- ordered RbCl0.5Br0.5 (P4/mmm): PBE0@PBE theoretical lowest direct band-gap energy E_dir 6.102 eV
- RbSrCO3F(11-20) (P-6m2), 13.2 Å thick: PBEsol theoretical lowest direct band-gap energy E_dir 3.749 eV
- MgCdZnTe3 (P3m1): HSE06@PBE theoretical lowest direct band-gap energy E_dir 1.614 eV
- wurtzite cadmium(II) telluride (P63mc): PBEsol theoretical lowest direct band-gap energy E_dir 0.684 eV [measured: CdTe (P63mc): band gap 1.47 eV (film, UV-Vis absorption)]
- In2PBr(100) (Pmn21), 6.2 Å thick: PBEsol theoretical lowest direct band-gap energy E_dir 0.311 eV
- ZnO (zinc monoxide), (10-10) surface plane, 8.4 Å thick: PBEsol theoretical lowest direct band-gap energy E_dir 1.016 eV [measured: bulk ZnO (wurtzite, P63mc): band gap 3.37 eV]
- ordered ZnS0.5Te0.5(11-20) (R3m), 4.1 Å thick: HSE06@PBE theoretical lowest direct band-gap energy E_dir 3.524 eV
- LiAgTe (F-43m): PBE theoretical lowest direct band-gap energy E_dir 0.799 eV
- chalcopyrite magnesium silicon arsenide(110), 12.6 Å thick: HSE06@PBE theoretical lowest direct band-gap energy E_dir 1.643 eV [measured: bulk MgSiAs2 (I-42d): band gap 1.83 eV]
- AlBN2 (Cm): HSE06@PBE theoretical lowest direct band-gap energy E_dir 4.807 eV
- TlBiS2 (thallium bismuth disulfide) (R-3m): rSCAN theoretical lowest direct band-gap energy E_dir 0.442 eV [measured: band gap 0.4 eV]
- ZrGeTe4 (Cmc21): HSE06 (remark: doubtful: the step to a band edge, which was taken from another method's bands, may not hold here) theoretical lowest direct band-gap energy E_dir 0.689 eV
- alpha-PbF2 (Pnma), (010) surface, 7.8 Å film: PBE theoretical lowest direct band-gap energy E_dir 4.400 eV [measured: bulk PbF2 (CaF2 type, Fm-3m): band gap 5.0 eV (approximate)]
- W3S5Se (Cm), freestanding sheet, layer number N = 1: PBE+D3(BJ) theoretical lowest direct band-gap energy E_dir 1.885 eV
- Ge2STe (R3m), (11-20) surface, 8.0 Å film: LDA theoretical lowest direct band-gap energy E_dir 0.850 eV
- Sb4Se3Te3 (Cm), sheet, 1 layer: PBE+D3(BJ) theoretical lowest direct band-gap energy E_dir 0.949 eV
- ordered Si0.5Ge0.5 (Imm2): HSE06@PBE theoretical lowest direct band-gap energy E_dir 1.010 eV
- ZrAsBr (P3m1), sheet, 3 layers: PBEsol theoretical lowest direct band-gap energy E_dir 0.421 eV
- galena (lead monosulfide), (001) surface plane, 11.8 Å thick: r²SCAN theoretical lowest direct band-gap energy E_dir 1.762 eV [measured: bulk PbS (rocksalt, Fm-3m): smallest direct gap 0.41 eV (300 K)]
- HgCd2S2Se (P3m1): HSEsol theoretical lowest direct band-gap energy E_dir 0.843 eV
- LuScAlN3(010) (Imm2), 4.5 Å thick: r²SCAN theoretical lowest direct band-gap energy E_dir 1.467 eV
- wurtzite aluminium arsenide(11-20) (P63mc), 10.0 Å thick: AM05 theoretical lowest direct band-gap energy E_dir 1.741 eV [measured: bulk AlAs (F-43m): smallest direct gap 3.1 eV (0 K, at zone centre)]
- HfZrO4 (P21), (001) surface, 5.2 Å film: WC theoretical lowest direct band-gap energy E_dir 3.563 eV
- BiSbTe3 (P21/m), freestanding sheet, 2-layer stack: optB86b-vdW theoretical lowest direct band-gap energy E_dir 0.494 eV